First-principles data

B2 OsSi; r2SCAN; density 14.33 g/cc; energy of cohesion 6.74 eV/atom; density of states at the Fermi energy 0.131 per eV per atom; vs experiment: density 13.98 g/cm³ (CsCl type)
rhombohedral Ti2CSb(0001) slab (space group R-3m, No. 166); PET-MAD; non-dissociative H2 adsorption energy for structures optimised and evaluated with a machine-learning interatomic potential -0.32 eV
orthorhombic Mg2ZrNi (space group Cmcm, No. 63); r2SCAN; net magnetization 0.00 μ_B/atom
cubic Na2ZnF4(310) slab (space group Fd-3m, No. 227); r2SCAN; ionization potential (IP) 6.66 eV
Cs2Hg (space group P-3m1); r²SCAN+rVV10; net magnetization 0.00 μ_B/atom
orthorhombic Sm3AlS6 (space group Cmc2_1, No. 36); r2SCAN; compression modulus 68 GPa
hexagonal Cu4Se3(0001) slab (space group P6_3/m, No. 176); r2SCAN; work function φ 5.24 eV
tetragonal CoScCrO4(001) slab (space group P4_122, No. 91), slab: large; the study of adsorption in HSE06 (starting from r²SCAN's structures); energy of adsorption of CO from the Heyd–Scuseria–Ernzerhof (HSE06) functional -0.66 eV
triclinic CaLa7Bi7TeO32 (space group P1, No. 1); r2SCAN; density 7.37 g/cc; ΔE vs. competing phases 38 meV atom⁻¹; energy of cohesion 5.01 eV/atom
Sc2Si2O7 (space group P-1); r2SCAN; G 60 GPa; Young's modulus E 150 GPa; vs experiment: Sc2Si2O7 (beta (type C), C2/m): Young's modulus 229 GPa (ceramic, 300 K, nanoindentation)
TbErBr3 (space group Pbam); r²SCAN+rVV10 (remark: 4f moments left out); net magnetization 0.00 μ_B/atom
cubic LiTa3N4 (space group Pm-3m, No. 221); r2SCAN; density 12.51 g/cc; ΔE vs. competing phases 156 meV atom⁻¹; energy of cohesion 6.80 eV/atom; density of states at the Fermi energy 0.26 per eV per atom